r²SCAN run on TiV₂Cu (P4mm) finished: DOS near E_F (about ±0.2 eV) = 1.103 states/eV per atom, mean Fermi speed = 2.562 10⁵ m/s
GGA-PBEsol run on SrLiSn (P-6m2) finished: formation energy = -0.55 eV/atom
rVV10 run on TaMnSe₅ (P2₁/m), no spin finished: average volume per atom = 21.4 A^3/atom
r²SCAN run on Fe₄Si₃Ge₃ (C222), +0.75% uniaxial strain along [001] finished: a-axis length = 7.591 Å, b-axis lattice constant = 7.626 Å, unit-cell parameter c = 8.698 Å, crystallographic density D_x = 6.932 g/cm3, average nearest-neighbor distance = 2.258 Å, d_min(Fe–first shell) = 2.234 Å
GGA-PBEsol run on MgHgGe₂As₄ (I-4) finished: VRH shear modulus G = 25.99 GPa, VRH Young's modulus = 67.94 GPa, C11 = 84.57 GPa, C12 = 47.81 GPa, C13 = 47.43 GPa, C33 = 75.06 GPa
revPBE0 run on Ir₄As₄TeS₃ (R3) finished: theoretical band-gap energy = 2.72 eV
r²SCAN run on SrCrO₄ (Pnma), on the lattice of BaCrO4 finished: theoretical band-gap energy = 2.76 eV [experiment: unstrained SrCrO4 (monazite-type, P21/c): band gap = 2.45 eV (optical absorption)]
GW (G₀W₀@r²SCAN) run on In2Ga5P6Sb (R3m), +2.25% biaxial strain in the (0001) plane, other dimensions held finished: theoretical smallest direct gap = 0.728 eV
v2-sregTM run on CrWMn₂Rh₁₂ (I4/mmm) finished: DOS near E_F (about ±0.4 eV) = 0.991 states/eV per atom, spin polarization near E_F = 27.24 %, highest spin moment of any atom = 3.426 μ_B
BEEF-vdW run on MgAg₂GeSe₄ (C2) finished: theoretical band-gap energy = 0.68 eV
GGA-PBEsol run on Pb6STe5 (C2/m) finished: average volume per atom = 31.8 A^3/atom
GFN1-xTB (tight binding) run on ZrTi₇S₈ (P-6m2) finished: average volume per atom = 16.1 A^3/atom
AM05 run on Ni₆CuAgIn₄ (I4/mmm) finished: average volume per atom = 13.9 A^3/atom
r²SCAN run on BaBiS₃ (Pm-3m) finished: theoretical band-gap energy = 0.00 eV
HISS run on GeH3BrClF (Pnma) finished: electron effective mass m* = 2.13 m0
r²SCAN run on ZnSe (P4₂/mnm) finished: crystallographic density D_x = 5.012 g/cm3, average nearest-neighbor distance = 2.429 Å, a-axis length = 6.886 Å, unit-cell parameter c = 4.034 Å, average distance from the Zn site to its 4 nearest neighbors = 2.458 Å [experiment: ZnSe (cubic, F-43m): density = 5.262 g/cm³ (single crystal, 298 K)]